DFT results

r2SCAN meta-GGA predicts that the Cs$_\text{i}^{0}$ defect in CsKMg$_2$Sb$_2$ [P4mm, no. 99] (24-atom simulation cell, with respect to the elemental phases) has an E$_{form}$ of 2.34 eV. PET-OMat-S (machine-learned potential) predicts that a (001)-oriented NbMo surface [Fd$\bar{3}$m, no. 227] (12.8 Å thick layer) has an E$_{surf}$ of 2.85 J/m². HSE06 hybrid DFT predicts that the Au$_\text{Co}$ defect in LaCo [R$\bar{3}$m, no. 166] (1 out of 14) has a mean density of states in a window of roughly ±0.4 eV centred on E$_F$ of 0.740 states/eV per atom. DFT-LDA gives a neutral Pt vacancy (next to 2 Pt and 8 Ti) in Ti3Pt5 [P4/mmm] (32-atom cell, Pt-rich) (remark: doubtful: it includes the strain energy of another functional's geometry) an E$_{form}$ of 3.07 eV. HISS predicts that a two-dimensional structure of USb$_2$O$_6$ [C2/m, no. 12] (layer number N = 1) has a calculated energy band gap of 4.57 eV. HSE06 hybrid DFT gives a (100)-oriented BaPb$_2$F$_5$I surface [P4/nmm, no. 129] (12.0 Å thick layer) an ionization potential of 6.98 eV. MS1 gives the (311) face of chromium metal (Cr) [Im$\bar{3}$m, no. 229] (5.5 Å thick layer) (remark: doubtful: it includes the strain energy of another functional's geometry) an E$_{surf}$ of 3.91 J/m². When Cr (Im-3m) is measured, the mean surface energy is 2.3 J/m² (solid at melting point). vdW-DF2 predicts that Rb$_2$NiCl$_5$ [I4mm, no. 107] (remark: doubtful: it includes the strain energy of another functional's geometry) has a formation energy from the elements of -1.52 eV per atom. r2SCAN meta-GGA predicts that Cu$_8$In$_6$Sn$_6$BiSb$_3$ [Pm, no. 6] has an average distance between Sb and its 4 nearest neighbours of 2.759 angstrom and an average distance between Bi and its 4 nearest neighbours of 2.846 angstrom. MACE-MPA-0 (machine-learned potential) predicts that Y$_5$Pd$_4$In [P4/mmm, no. 123] has an average volume per atom of 22.9 A^3/atom. r2SCAN+D3(BJ)-ATM gives a (110)-oriented TiTa$_4$Mo$_5$ surface [P4/mmm, no. 123] (4.5 Å thick layer) (remark: doubtful: it includes the strain energy of another functional's geometry) an E$_{surf}$ of 3.07 J/m². GGA-PBEsol gives the V$_\text{Zn}^{0}$ defect (site 2 of 4) in Mg$_4$Zn$_4$S$_7$Se [P3m1, no. 156] (48-site supercell) (remark: doubtful: the moment doesn't fit the electron count, so bands are partly filled on this k-mesh) a total magnetic moment per cell of 1.737 μ_B and a maximum atom-resolved spin moment of 0.269 μ_B. r2SCAN meta-GGA predicts that a (110)-oriented La$_2$InGe surface [Amm2, no. 38] (9.4 Å thick layer) has a workfunction of 3.25 eV. HSE06 hybrid DFT gives the W$_\text{Mo}$ defect in VMo$_2$CrN$_4$ [P$\bar{6}$m2, no. 187] (1 out of 8) (remark: doubtful: the cell isn't fully relaxed) a mean density of states in a window of roughly ±0.4 eV centred on E$_F$ of 0.354 states/eV per atom. r2SCAN+D3(BJ) predicts that a two-dimensional structure of NbFeSe$_2$ [P2$_1$/c, no. 14] (2-layer) has a net magnetization of 0.49 Bohr magnetons per atom. rev-vdW-DF2 gives the Ru$_\text{Bi}^{0}$ defect (site 1 of 2) in NaRuBi$_2$O$_6$ [R3, no. 146] (30-atom simulation cell, with respect to the elemental phases) (remark: doubtful: it includes the strain energy of another functional's geometry) an E$_{form}$ of 1.30 eV. r2SCAN+D3(BJ)-ATM predicts that PtCu$_3$ [R$\bar{3}$m, no. 166] has a formation energy from the elements of -0.05 eV per atom. In experiments on PtCu3 (Pm-3m), the formation enthalpy is -43.19 kJ/mol (powder, direct synthesis calorimetry). DFT-LDA gives the Lu$_\text{In}$ defect in hexagonal InGaO$_3$ (1 out of 6) (remark: doubtful: it includes the strain energy of another functional's geometry) an energy of substitution of -4.67 eV. optB88-vdW gives the Zn$_\text{As}$ defect in Ag$_2$AlAsS$_4$ [P1, no. 1] (1 out of 4) (remark: doubtful: it includes the strain energy of another functional's geometry) an energy of substitution of -1.44 eV. r2SCAN meta-GGA predicts that the Ta$_\text{Hf}^{0}$ defect in HfTa$_2$C$_2$ [Immm, no. 71] (35-site supercell) has a mean density of states in a window of roughly ±0.4 eV centred on E$_F$ of 0.310 states/eV per atom. HSE06 hybrid DFT predicts that a (110)-oriented Mg$_4$CuO$_5$ surface [I4/mmm, no. 139] (4.2 Å thick layer) has a maximum atom-resolved spin moment of 0.751 μ_B. GGA-PBEsol gives In$_2$Ga$_2$AlAs$_5$ [I$\bar{4}$m2, no. 119] a formation energy from the elements of -0.27 eV per atom. HSE06 hybrid DFT predicts that the V$_\text{Hf}^{0}$ defect (site 2 of 2) in Pb$_3$Hf$_2$SnO$_9$ [P3m1, no. 156] (30-atom simulation cell, with respect to the elemental phases) (remark: doubtful: it includes the strain energy of another functional's geometry) has an E$_{form}$ of 17.27 eV. HSE03 gives La$_5$SnTe$_4$ [I4/m, no. 87] a mean density of states in a window of roughly ±0.2 eV centred on E$_F$ of 0.488 states/eV per atom.